DFT (PBEsol) run on MnFePdNi5 (space group No. 123), +1.6% isotropic strain within the (100) plane finished: volume = 11.5 Å³ per atom
DFT (PBEsol) run on LaOs3Si2 (space group P6/mmm), +2% uniaxial strain along [11-20] finished: volume = 16.7 Å³ per atom
DFT-LDA run on Mg2Bi (space group No. 187) finished: volume = 25.2 Å³ per atom
DFT (PBEsol) run on Ti3Ru5 (space group No. 229) finished: volume = 14.0 Å³ per atom
PET-MAD-S 1.6 (machine-learned potential) run on Ge3Si3N8 (space group No. 6) finished: volume = 11.3 Å³ per atom
DFT (PBEsol) run on rock salt lithium fluoride, -0.5% uniaxial deformation along [001] finished: volume = 8.0 Å³ per atom [expt.: unstrained LiF (Fm-3m): volume = 8.17 Å³/atom (diffraction)]
DFT (PBE) run on Zr2TiSiO8 (space group No. 65), -2% uniaxial deformation along [100] finished: volume = 11.0 Å³ per atom
PBE+D3(BJ) run on tungsten(VI) sulfide (WS3) (space group No. 129), pressure: 6 GPa finished: volume = 23.7 Å³ per atom
DFT (PBEsol) run on MgV2O4 (space group No. 141), +1% isotropic strain within the (001) plane finished: volume = 10.4 Å³ per atom [expt.: unstrained MgV2O4 (Fd-3m): volume = 10.66 Å³/atom (diffraction)]
rSCAN run on InScO3 (space group No. 12) finished: volume = 12.7 Å³ per atom
DFT (PBE) run on Sn3Ge5 (space group No. 6) finished: volume = 28.7 Å³ per atom
DFT (PBE) run on AgCrS2 (space group R3m), -1% uniaxial strain along [0001] finished: volume = 18.4 Å³ per atom [expt.: unstrained AgCrS2 (R3m): volume = 17.93 Å³/atom (4 K, diffraction)]
MACE-MPA-0 (machine-learned potential) run on LiAgS2 (space group No. 58) finished: volume = 19.1 Å³ per atom
DFT (PBEsol) run on hafnium zirconate (HfZrO4) (space group No. 4) finished: volume = 11.5 Å³ per atom
rigid-ion Morse (force field) run on GeSiO4 (space group No. 150), pressure: 3 GPa finished: volume = 17.2 Å³ per atom
DFT (PBE) run on La2LuAl3O9 (space group Cmmm), at 2.5 GPa finished: volume = 10.6 Å³ per atom
PBE+U run on Cu2FeOF5 (space group No. 144) finished: volume = 11.5 Å³ per atom
CHGNet 0.3.0 (machine-learned potential) run on θ-Al2O3 (space group C2/m) finished: volume = 9.7 Å³ per atom [expt.: volume = 9.37 Å³/atom (diffraction)]
PBE+D3(BJ) run on Ba2CuTe3 (space group P-6) finished: volume = 47.5 Å³ per atom
DFT (PBE) run on Zn2SSe (space group No. 115) finished: volume = 21.8 Å³ per atom
DFT-LDA run on Li2TaNbO6 (space group No. 148) finished: volume = 10.2 Å³ per atom
MACE-MPA-0 (machine-learned potential) run on Cu3In (space group Pm-3m) finished: volume = 14.4 Å³ per atom
DFT (PBEsol) run on TiWSi4 (space group No. 38), -2.4% uniaxial deformation along [001] finished: volume = 13.6 Å³ per atom
MACE-MPA-0 (machine-learned potential) run on tantalum monoarsenide (TaAs) (space group No. 109), -1% isotropic strain within the (001) plane finished: volume = 17.3 Å³ per atom